At the r²SCAN level, Mn7C3 (space group Pnma) shows a volume of 10 Å³ per atom. Experiment gives it a volume of 9.46 Å³/atom (298 K, diffraction).
At the r²SCAN level, Zr3NbO (space group No. 127) shows a volume of 18 Å³ per atom.
According to r²SCAN, Be2Ge2As3P (space group No. 5) has a volume of 19 Å³ per atom.
According to HSE, Zn2ScSbO6 (space group R3) has a volume of 11 Å³ per atom.
According to r²SCAN+rVV10, K5Bi2Sb2 (space group No. 12) has a volume of 40 Å³ per atom.
According to r²SCAN, RuGe2 (space group C2/m) has a volume of 16 Å³ per atom.
At the r²SCAN level, Rh2HfSi (space group Cmcm) shows a volume of 15 Å³ per atom.
According to r²SCAN, Mg5Ga2 (space group No. 72) has a volume of 20 Å³ per atom. As measured, Mg5Ga2 (Ibam) has a volume of 20.68 Å³/atom (diffraction).
At the r²SCAN level, spinel LiCrGeO4 (space group No. 74) shows a volume of 10 Å³ per atom.
According to r²SCAN, 4H-SiC (space group P63mc) has a volume of 10 Å³ per atom. Experimentally, SiC (R3m) has a volume of 10.33 Å³/atom (diffraction).
According to HSE, NdCu3S3 (space group No. 148) has a volume of 19 Å³ per atom.
According to r²SCAN, TiMo7 (space group No. 123) has a volume of 16 Å³ per atom.
At the r²SCAN+rVV10 level, Ag2MgSiTe4 (space group No. 121) shows a volume of 31 Å³ per atom.
At the r²SCAN level, BaSr2UN4 (space group No. 42) shows a volume of 19 Å³ per atom.
At the r²SCAN+rVV10 level, CuAlTeS (space group No. 9) shows a volume of 22 Å³ per atom.
According to r²SCAN, Th3Ru2Al4 (space group No. 174) has a volume of 21 Å³ per atom.
According to r²SCAN, La2Cu2Hg (space group Cmmm) has a volume of 24 Å³ per atom.
At the DFT-LDA level, Heusler Ni2HfAl shows a volume of 13 Å³ per atom.
According to r²SCAN, Fe13Zn3 (space group No. 38) has a volume of 12 Å³ per atom.
According to r²SCAN, HfTi5N6 (space group C2/m) has a volume of 10 Å³ per atom.
According to GGA-PBEsol, AuPb3 (space group No. 121) has a volume of 27 Å³ per atom. As measured, it has a volume of 26.27 Å³/atom (diffraction).
According to r²SCAN, Lu3Os3Ga8Sb (space group No. 221) has a volume of 17 Å³ per atom.
At the r²SCAN level, RuTa2O7F (space group Cmmm) shows a volume of 12 Å³ per atom.
At the r²SCANh level, Cu2BeGeS4 (space group I-42m) shows a volume of 17 Å³ per atom.